First-principles data

HSE06+D3 run on HfTeHI in R3m, applied [1-100]–[0001] shear of +4.5% finished: calculated minimum direct band gap = 2.662 eV, mh* (harmonic average over directions) = 0.552 m0, E_strained − E_unstrained = 1.181 meV/atom, shear component of the stress tensor = 0.401 GPa
PBEsol+SOC run on intermetallic Fe2Pt7 in Fmmm finished: density of states within about 0.2 eV of the Fermi energy = 0.862 states/eV per atom, maximum local spin moment = 3.033 μB, max. abs. orbital moment on a single atom = 0.063 μB
BLYP run on BaMo2O4 in I41/amd finished: calculated minimum direct band gap = 0.433 eV
PET-OMat-S (machine-learned potential) run on intermetallic Nb3Ru4Ag in I4/mmm finished: C44 = 85.44 GPa, νH = 0.353, aggregate compressional wave velocity VP = 5.420 km s⁻¹, transverse elastic wave velocity in the polycrystal = 2.582 km s⁻¹, elastic Debye temperature θD = 343.3 K
PET-OMat-S (machine-learned potential) run on In4Ga3P3As4 in R3m finished: shear modulus (VRH average) = 30.72 GPa, E_Hill = 77.93 GPa, C11 = 100.9 GPa, C12 = 35.71 GPa, C13 = 29.15 GPa, C33 = 115.3 GPa
r2SCAN run on strontium cobalt germanide Sr2CoGe in R3m finished: ΔEf = -0.20 eV atom⁻¹
rigid-ion Morse (force field) run on anatase-type ZrO2 in I4_1/amd finished: volume = 14.2 A^3/atom; vs measured: ZrO2 (P21/c): volume = 11.88 Å³/atom (diffraction)
HSE06 run on hafnium molybdenum tantalum silicide HfMoTa2Si4 in Pmmm finished: volume = 15.7 A^3/atom
r2SCAN run on NiPtAgCuRu4 in Pmm2 finished: D_calc = 12.62 g/cc, average nearest-neighbor distance = 2.644 Å, a = 3.758 Å, cell parameter along the b axis = 3.803 Å, unit-cell edge length c = 7.638 Å, average distance from the Ru site to its 12 nearest neighbors = 2.690 Å
r2SCAN+rVV10 run on vanadium cobalt germanide VCo6Ge6 in P6/mmm, lattice fixed to that of HfCo6Ge6 finished: density of states within about 0.4 eV of the Fermi energy = 0.663 states/eV per atom, spin polarisation of the electronic states near the Fermi level = -42.02 %, maximum local spin moment = 2.172 μB
MS0 run on intermetallic Ag2Au2Sn in P3m1 (remark: doubtful) finished: density of states within about 0.2 eV of the Fermi energy = 0.339 states/eV per atom
r2SCAN run on CuAlTe2 in I-42d, -1.5% biaxial strain in the (001) plane finished: volume = 27.0 A^3/atom
rev-vdW-DF2 run on osmium chloride OsCl4 in Cmmm, -1% biaxial strain parallel to (001) finished: volume = 22.8 A^3/atom
r2SCAN run on B20-type MnGe (remark: doubtful) finished: volume = 13.8 A^3/atom
r2SCAN run on Zr2PdNi3In2 in P-4m2 finished: volume = 16.1 A^3/atom
PET-OMat-S (machine-learned potential) run on nickel gallium arsenide Ni5GaAs in P4/mmm finished: lowest Γ-point phonon frequency excluding acoustic modes (imaginary reported as negative) = 136.0 cm-1